VCo₃ [No. 221], under biaxial strain of +3% in the (111) plane, other dimensions fixed by SOGGA -> DOS within ~0.2 eV of E_F 0.977 states/eV per atom, mean Fermi speed 2.518 10⁵ m/s, ΔE vs. the undeformed cell 37.79 meV/atom, average in-plane stress (tensile positive) 18.09 GPa
MnSeO₅ [No. 15] by OFR2 -> highest spin moment of any atom 2.590 μ_B
CrPt₅ [No. 6], ε_[010] = -1.2%, uniaxial by GGA-PBEsol -> cell length a 2.747 Å, unit-cell parameter b 4.500 Å, length of lattice vector c 7.225 Å, density 19.45 g/cc, average nearest-neighbour interatomic distance 2.681 Å, minimum first-shell distance around Pt 2.638 Å
Fe₃Ir₁₃ [No. 38] by GGA-PBEsol -> polycrystalline longitudinal elastic wave velocity v_l 5.396 km s⁻¹, S-wave velocity of the polycrystalline material 3.186 km s⁻¹, θ_D from elastic constants 441.0 K
TiMnTe₄ [No. 12], (100) in-plane biaxial strain of -0.8% by rev-vdW-DF2 -> magnetic moment per atom 0.44 μB/atom
Zn2Ge2As3P [C2] by GGA-PBEsol -> calculated minimum direct band gap 0.458 eV
SrPd₂In [No. 51] by r²SCAN -> volume per atom 22.8 Å^3/atom
MgSiO₃ ilmenite, under biaxial strain of +3% in the (112̄0) plane, other dimensions fixed by HSE06+BSE -> optical reflectivity at a wavelength of 589 nm 8.317 %, n at 589 nm 1.811, n at 193 nm 2.237, extinction coefficient at 193 nm 0.000 [measured: unstrained MgSiO3 (enstatite (orthorhombic)): refractive index = 1.65 (at 589 nm, single value)]
Zr₂ZnN [No. 63] by HSE -> ΔH_f -1.11 eV/atom
C₄H₆N₂O₄ [No. 2], pressure: 2 GPa by r²SCAN+D3(BJ)-ATM -> volume per atom 8.0 Å^3/atom [measured: C4H6N2O4 (P-1) at ambient pressure: volume = 9.08 Å³/atom (150 K, diffraction)]
As₂Se₃, two-dimensional crystal, biaxial in-plane strain ε = +1.2% by HSE06@PBE -> calculated band gap 1.05 eV
antiperovskite Ca₃SnO [No. 221], (110) in-plane biaxial strain of +0.75% by OFR2 -> volume per atom 22.2 Å^3/atom [measured: unstrained Ca3SnO (Pm-3m): volume = 22.59 Å³/atom (diffraction)]